Simulation summary

[r2SCAN meta-GGA] Al2La6Pd [P-62m]: V/N = 30.5 Å3/atom
[r2SCAN meta-GGA] FO4OsRb [C2/m]: V/N = 22.6 Å3/atom
[r2SCAN meta-GGA] Ag2Ba2In [Immm]: V/N = 31.6 Å3/atom
[r2SCAN meta-GGA] AlBNb [Cmcm]: V/N = 12.6 Å3/atom
[r2SCAN meta-GGA] AgAu2Ba5 [I4/mcm]: V/N = 39.7 Å3/atom
[r2SCAN meta-GGA] Ba7GeN6 [Pbcn]: V/N = 22.0 Å3/atom
[r2SCAN meta-GGA] GaNi5Pt2Si2 [P4/mbm]: V/N = 12.1 Å3/atom
[r2SCAN meta-GGA] Mn2P2Zr [I4/mmm]: V/N = 13.6 Å3/atom
[r²SCAN+rVV10] S12Sb5Ta2 [C2/m]: V/N = 23.6 Å3/atom
[r2SCAN meta-GGA] Fe6Ge6Tb [Cmcm]: V/N = 14.3 Å3/atom [measured: volume 14.19 Å³/atom (diffraction)]
[r2SCAN meta-GGA] LiNa3S6Sb2 [C2/m]: V/N = 20.9 Å3/atom
[r2SCAN meta-GGA] Sm2UO6 [Immm]: V/N = 13.1 Å3/atom
[r2SCAN meta-GGA] AuBaGe2Sn [I4mm]: V/N = 24.8 Å3/atom
[r2SCAN meta-GGA] CuIrO4 [I41md]: V/N = 10.2 Å3/atom
[r2SCAN meta-GGA] LiNa3O6TeZn [C2]: V/N = 10.9 Å3/atom
[r2SCAN meta-GGA] Cd2O4Pd [Pbam]: V/N = 12.1 Å3/atom
[r2SCAN meta-GGA] Br4ClN5Sr10 [R-3m]: V/N = 24.2 Å3/atom
[r2SCAN meta-GGA] Al17W4 [C2/c]: V/N = 15.2 Å3/atom
[r2SCAN meta-GGA] Ca2LaRu [Pnma]: V/N = 31.2 Å3/atom
[r²SCAN+U] Li5Mn2Ni3O10 [P-1]: V/N = 8.5 Å3/atom
[r2SCAN meta-GGA] NaTiO(AsO4) [P21/c]: V/N = 12.1 Å3/atom
[r2SCAN meta-GGA] Ba5Ca2Nb3O15 [I4/m]: V/N = 15.1 Å3/atom
[r²SCAN+rVV10] C12H20BPSi [P21]: V/N = 8.9 Å3/atom
[r2SCAN meta-GGA] IrCu2Zn2 [C2/c]: V/N = 12.8 Å3/atom